formula; space group; system; theory; result; observed
Mn3Ni5; Cmmm; -2% uniaxial strain along [010]; PBEsol; computed band gap 0.00 eV; -
rhombohedral SnGe6Se3Te4; No. 160; -0.75% biaxial strain in the (0001) plane; optB88-vdW; computed min. direct gap 0.546 eV; -
monoclinic La3Sn4Ge2; No. 12; on the lattice of La3Al4Ge2; OFR2; electronic DOS in a window of about ±0.2 eV centered on the Fermi energy 0.606 states/eV per atom; -
cubic AuRh7; No. 225; +2.4% uniaxial strain along [110]; HSE06; cell volume per atom 14.1 Å³/atom; -
orthorhombic LaYAl2O6; No. 44; +0.8% uniaxial strain along [100]; PBEsol; "E_strain 0.614 meV atom⁻¹; longitudinal stress in uniaxial tension (+) or compression (−) 2.595 GPa"; -
tetragonal BiOBr; P4/nmm; -; rev-vdW-DF2; cell volume per atom 21.2 Å³/atom; volume = 20.64 Å³/atom (diffraction)
trigonal Hf2SnV2Se10; No. 164; -; rVV10; "ρ 6.235 g cm⁻³; mean distance to the closest neighbouring atom 2.656 Å; lattice parameter a 3.724 Å; unit cell dimension c 30.32 Å; mean distance between the tin site and the 6 closest atoms 2.727 Å"; -
rhombohedral CO2; No. 167; -; TM; computed min. direct gap 6.666 eV; -
tetragonal ScPt5Sb; No. 123; +2.4% uniaxial strain along [100]; HISS+SOC; "electronic DOS in a window of about ±0.2 eV centered on the Fermi energy 0.095 states/eV per atom; E_strain 5.136 meV atom⁻¹; longitudinal stress in uniaxial tension (+) or compression (−) 4.222 GPa"; -
NpP2; P4/nmm; -; HSE06; "electronic DOS in a window of about ±0.2 eV centered on the Fermi energy 0.335 states/eV per atom; DOS spin polarization near EF 40.20 %; maximum atom-resolved spin moment 2.852 μ_B"; -
tetragonal MgAl2Ga; No. 119; -; PBEsol; "electronic DOS in a window of about ±0.2 eV centered on the Fermi energy 0.364 states/eV per atom; mean carrier speed at the Fermi energy 12.33 10⁵ m/s"; -
tetragonal K2NiH4; No. 139; +0.75% shear strain between [001] and [100]; PET-MAD-S 1.6 (machine-learned potential); "E_strain 0.009 meV atom⁻¹; shear stress component 0.046 GPa"; -
trigonal MnFe; No. 164; -; MACE-MPA-0 (machine-learned potential); formation energy 0.04 eV atom⁻¹; -
TiPt2Al; P4/mmm; -1% biaxial strain in the (001) plane; PET-MAD-S 1.6 (machine-learned potential); "E_strain 2.647 meV atom⁻¹; average in-plane stress (tensile positive) -2.929 GPa"; -
Al3Ga3N5As; P3m1; -; HSE06; computed band gap 0.00 eV; -
Ti2Se; P63/mmc; -; optPBE-vdW; formation energy -0.71 eV atom⁻¹; -
trigonal RaMnTeO6; No. 149; -; SCAN; formation energy -2.09 eV atom⁻¹; -
tetragonal K4WO5; No. 79; -1% biaxial strain in the (110) plane; PET-OMat-S (machine-learned potential); "E_strain 0.525 meV atom⁻¹; average in-plane stress (tensile positive) -0.497 GPa"; -
orthorhombic Mn3CuAl4; No. 47; -1.2% biaxial strain in the (001) plane; BLYP; "electronic DOS in a window of about ±0.2 eV centered on the Fermi energy 0.800 states/eV per atom; DOS spin polarization near EF -50.38 %; maximum atom-resolved spin moment 1.829 μ_B"; -
monoclinic Fe5Co2; No. 12; -; PBEsol; "lattice parameter a 8.856 Å; unit cell dimension b 2.799 Å; unit cell dimension c 6.273 Å; ρ 8.572 g cm⁻³; mean distance to the closest neighbouring atom 2.419 Å; β (conventional cell) 98.23 °"; -
InAlSb2; R3m; -; HSE06; computed min. direct gap 0.970 eV; -
monoclinic Cd5ZnS2Te4; No. 8; -; TPSSh; computed min. direct gap 1.280 eV; -
cubic La3Cu3Sb4; No. 220; +1.5% biaxial strain in the (110) plane; r2SCAN; "E_onset (α = 10 μm⁻¹) 1.276 eV; reflectance R at λ = 589 nm 50.16 %; index of refraction at 589 nm 4.339; extinction coefficient at 589 nm 2.513; index of refraction at 193 nm 1.227; extinction coefficient at 193 nm 2.109"; -
monoclinic Zr2CrWN4; No. 12; on the lattice of Zr2TiWN4; LDA; "electronic DOS in a window of about ±0.2 eV centered on the Fermi energy 0.438 states/eV per atom; DOS spin polarization near EF 26.66 %; maximum atom-resolved spin moment 2.333 μ_B"; -